DFT results

According to r²SCAN+rVV10, ordered ReTe1.5S0.5 (P-1) has a density of 9.08 g/cm³, an energy above competing phases of 38 meV/atom and a cohesive energy of 4.70 eV/atom.
According to DFT-r2SCAN, Tm3AlS6 (R-3) has a density of 5.26 g/cm³ and an energy above competing phases of 72 meV/atom.
At the DFT-r2SCAN level, Mn2PbBaO6 (P63/mmc) shows a net moment of 0.00 μB per atom.
According to DFT-r2SCAN, Co2Fe5Si (Fm-3m) has a net moment of 2.02 μB per atom.
At the r²SCAN+U level, ordered In0.5Ga0.5F3 (R-3) shows an energy of formation of -2.88 eV per atom.
At the DFT-r2SCAN level, PbK2O3 (Cmc21) shows a volume of 18.6 Å³ per atom. Measurements on PbK2O3 (P63/mcm) find a volume of 15.87 Å³/atom (diffraction).
According to DFT-r2SCAN, ZnFe12N4 (Im-3) has a net moment of 0.68 μB per atom.
According to DFT-PBE, Sc8Mg5Al7 (R-3m) has a calculated band gap of 0.00 eV.
At the r²SCAN+rVV10 level, Ba2H2O (P-3m1) shows a calculated band gap of 2.51 eV.
According to r²SCAN+U, PdNiRb2F6 (I4/mmm) has a largest atomic moment of 1.70 μB and a magnetisation of 0.00 T.
At the r²SCAN+rVV10 level, PdTl2Se2 (Cmc21) shows a volume of 26.5 Å³ per atom.
According to r²SCAN0, Li2SiF6 (P-31m) has a net moment of 0.00 μB per atom.
At the r²SCANh level, TiNa3CsS4 (P-43m) shows an energy of formation of -1.51 eV per atom.
According to DFT-r2SCAN, Co9Pt (Amm2) has a largest atomic moment of 1.98 μB, a magnetisation of 1.73 T, a size of the spin polarisation at Fermi level of 67 % and a lead of parallel spins over the best other order of 97 meV per magnetic atom.
At the DFT-PBE level, Hg2Ho (P6/mmm) (remark: 4f moments left out) shows a net moment of 0.00 μB per atom.
At the r²SCAN+U level, NbAgO3 (R-3) shows a net moment of 0.00 μB per atom.